Simulation summary

Within DFT (PBE), wurtzite gallium(III) phosphide is found to have a computed width of the largest electronic gap close to E_F of 1.282 eV and a computed HOMO-LUMO gap of 1.282 eV. In the lab, GaP (P63mc) shows a band gap of 2.19 eV (nanostructure, film, 10 K, photoluminescence excitation).
Within PBE0@PBE, MgZnO2 [R3m, No. 160] is found to have a computed width of the largest electronic gap close to E_F of 4.100 eV and a computed HOMO-LUMO gap of 4.100 eV. In the lab, MgZnO2 (alloy, P63mc) shows a band gap of 4.5 eV (film).
Within DFT (PBE), the point defect Bi_Mg (4-fold site) in Mg2Sn3O8 [P6_3mc, No. 186] (1 in 4) is found to have a computed width of the largest electronic gap close to E_F of 1.037 eV and a computed HOMO-LUMO gap of 0.000 eV.
CoAl2O4 [Fd-3m] was studied in DFT (PBEsol), where its computed width of the largest electronic gap close to E_F equals 0.885 eV and its computed HOMO-LUMO gap equals 0.845 eV. When CoAl2O4 (Fd-3m) is measured, the band gap is 3.9 eV (powder, nanostructure, diffuse reflectance).